First-principles data

crystal; symmetry; system; method; remark; result; measured
zinc-blende InP; F-43m; under biaxial strain of +1% in the (001) plane; GGA-PBEsol; -; "ΔE vs. the undeformed cell 1.158 meV per atom; mean in-plane stress σ∥ (positive = tensile) 0.872 GPa"; -
LiCl (lithium chloride); F-43m; -; r²SCAN; -; calculated energy band gap 6.7 eV; LiCl (Fm-3m): band gap = 9.5 eV (approximate, exciton absorption not clearly separated, optical absorption)
MoSeS; C2/m; under biaxial strain of +2% in the (100) plane; GFN1-xTB (tight binding); doubtful: it relaxed to a cell whose proportions differ from the given one's by over 8%; volume per atom 20 Å³/atom; -
rhombohedral BiFeO3; -; under biaxial strain of +0.5% in the (0001) plane; SevenNet-l3i5 (machine-learned potential); -; volume per atom 13 Å³/atom; unstrained BiFeO3 (R3c): volume = 12.47 Å³/atom (295 K, diffraction)